Simulation summary

C$_{12}$H$_{12}$N$_2$Te$_2$ (space group P$\bar{1}$) by rVV10 → atomic volume 11.3 Å³ per atom [observed: volume = 11.63 Å³/atom (93 K, diffraction)]
SnTi$_2$ (space group P6$_3$/mmc) by PBEsol → atomic volume 17.7 Å³ per atom [observed: volume = 17.81 Å³/atom (diffraction)]
MnHg3Se4 (space group P-43m), spins alternating (111) planes by r2SCAN → atomic volume 28.5 Å³ per atom
Cu2InGaTe4 (space group Amm2) by PET-OMat-S (machine-learned potential) → atomic volume 29.7 Å³ per atom
Cd$_2$HgSe$_3$ (space group P3m1) by Stillinger-Weber (force field) → atomic volume 27.8 Å³ per atom
Zn3SnS4 (space group Pm-3m) by r2SCAN → atomic volume 18.2 Å³ per atom
Ni$_8$W (space group I4/mmm) by r2SCAN → atomic volume 10.9 Å³ per atom
GaInSTe (space group P3m1) by LDA → atomic volume 27.2 Å³ per atom